Pt3AuZn4 (space group P4/mmm); PBEsol; average DOS within approximately ±0.2 eV of the Fermi level 0.246 states/eV per atom
VNbO4 (space group P-4m2, no. 115); WC; average DOS within approximately ±0.2 eV of the Fermi level 0.243 states/eV per atom; spin polarization near the Fermi level 82.22 %; maximum local spin moment 1.722 μ_B
Ag7Ni3 (space group C2/m, no. 12); N12; average DOS within approximately ±0.2 eV of the Fermi level 0.580 states/eV per atom
CuAu-type NiPt; r2SCAN-L; average DOS within approximately ±0.2 eV of the Fermi level 1.177 states/eV per atom; average electron speed at the Fermi level 3.645 10⁵ m/s; spin polarization near the Fermi level -58.43 %; maximum local spin moment 0.777 μ_B [measured: Ni0.5Pt0.5 (alloy, Fm-3m): ordered moment = 0.28 μB (for Ni, magnetic diffuse neutron scattering)]
Hf2NbSe2Te4 (space group P3m1, no. 156), (0001) biaxial strain, ε = +1.5%; rev-vdW-DF2; average DOS within approximately ±0.2 eV of the Fermi level 0.426 states/eV per atom; E(ε) − E(0) 4.056 meV atom⁻¹; average in-plane normal stress (+ tensile, − compressive) 1.548 GPa
Y2Ag (space group P-62m), at 4 GPa; SCAN+rVV10; average DOS within approximately ±0.2 eV of the Fermi level 0.610 states/eV per atom
ZrTiFe2Ir2In2 (space group P-4m2, no. 115); revTPSS; average DOS within approximately ±0.2 eV of the Fermi level 0.260 states/eV per atom
UCoGa (space group P-62m), +2.4% biaxial strain in the (0001) plane, other dimensions held; LDA; average DOS within approximately ±0.2 eV of the Fermi level 1.620 states/eV per atom; spin polarization near the Fermi level 52.21 %; maximum local spin moment 1.047 μ_B